rhombohedral iron(II) oxide (space group R-3m, No. 166) by r²SCANh -> volume 9.9 Å^3/atom; vs observed: volume 10.05 Å³/atom (10 K, diffraction)
monoclinic potassium tetrachlorochromate(II) (space group C2/m, No. 12) by r²SCAN+rVV10 -> formation energy -1.91 eV/atom; vs observed: K2CrCl4 (phase not stated): formation enthalpy -1.881 eV/atom
monoclinic lithium nickel oxide (space group C2/m, No. 12) by r²SCAN+U -> largest site-resolved magnetic moment 1.66 Bohr magnetons, spontaneous magnetization 0.35 T, energy by which FM order is favored over the best competing order 2 meV per magnetic atom
triclinic Be5I10Mg2Se2 (space group P1, No. 1) by DFT-HSE06 -> theoretical direct gap Eg^dir 4.40 eV
triclinic As2Fe2O7 (space group P1, No. 1) by r²SCAN+U -> largest site-resolved magnetic moment 3.43 Bohr magnetons, spontaneous magnetization 0.00 T, energy by which FM order is favored over the best competing order -7 meV per magnetic atom
triclinic (H3O)H2SO4(HSO4)·H2O (space group P1, No. 1) by DFT-r2SCAN -> volumetric mass density 1.83 g/cm^3, energy above the lowest-energy combination of other phases 27 meV atom⁻¹, atomisation energy per atom 3.80 eV/atom
CaGeO2(OH)2 (space group P21/c) by DFT-PBE -> volume 9.4 Å^3/atom
CdSiF6 (space group R-3) by r²SCAN+rVV10 -> formation energy -3.05 eV/atom
trigonal CdFeInS4 (space group P3m1, No. 156) by DFT-r2SCAN -> formation energy -0.62 eV/atom
tetragonal BaMg2P2 (space group I4/mmm, No. 139) by r²SCAN+rVV10 -> formation energy -1.11 eV/atom
orthorhombic AgFPbSe (space group Cmme, No. 67) by DFT-HSE06 -> theoretical direct gap Eg^dir 2.12 eV
tetragonal CsHoTe2 (space group I-42d, No. 122) by DFT-PBE -> volumetric mass density 4.43 g/cm^3, energy above the lowest-energy combination of other phases 175 meV atom⁻¹
CdInS2Cl (space group P3m1), no spin by rev-vdW-DF2 -> formation energy -0.78 eV/atom
LiMnAlF6 (space group P312) by r²SCAN+U (remark: the magnetic order is undecided) -> net magnetic moment μ 0.00 μ_B/atom
Cs2NiBr6 (space group Fm-3m) by r²SCAN+rVV10 -> theoretical energy band gap 0.31 eV
hexagonal SnTi2 (space group P63/mmc, No. 194) by DFT-PBE -> net magnetic moment μ 0.00 μ_B/atom
orthorhombic AgCd2GaS4 (space group Pmn21, No. 31) by DFT-r2SCAN -> formation energy -0.72 eV/atom
rhombohedral NaSbTe2 (space group R-3m, No. 166) by r²SCAN+D3 -> net magnetic moment μ 0.00 μ_B/atom
orthorhombic Co3F8 (space group Cmmm, No. 65) by DFT-r2SCAN -> largest site-resolved magnetic moment 2.95 Bohr magnetons, spontaneous magnetization 0.00 T, absolute value of the spin polarization at EF 0.0 %, energy by which FM order is favored over the best competing order -3 meV per magnetic atom
TiFeSb (space group F-43m) by DFT-PBE -> net magnetic moment μ 0.32 μ_B/atom
trigonal As2MgMn2 (space group P-3m1, No. 164) by DFT-r2SCAN -> largest site-resolved magnetic moment 4.00 Bohr magnetons, spontaneous magnetization 0.00 T, energy by which FM order is favored over the best competing order -346.1 meV per magnetic atom
triclinic AuBr3Lu2O2 (space group P-1, No. 2) by DFT-r2SCAN -> theoretical energy band gap 3.10 eV
alpha-SnS (space group Pnma) by optB86b-vdW -> net magnetic moment μ 0.00 μ_B/atom
tetragonal BeC2CaO6 (space group I-42d, No. 122) by DFT-HSE06 -> theoretical direct gap Eg^dir 7.16 eV, volumetric mass density 2.74 g/cm^3, energy above the lowest-energy combination of other phases 25 meV atom⁻¹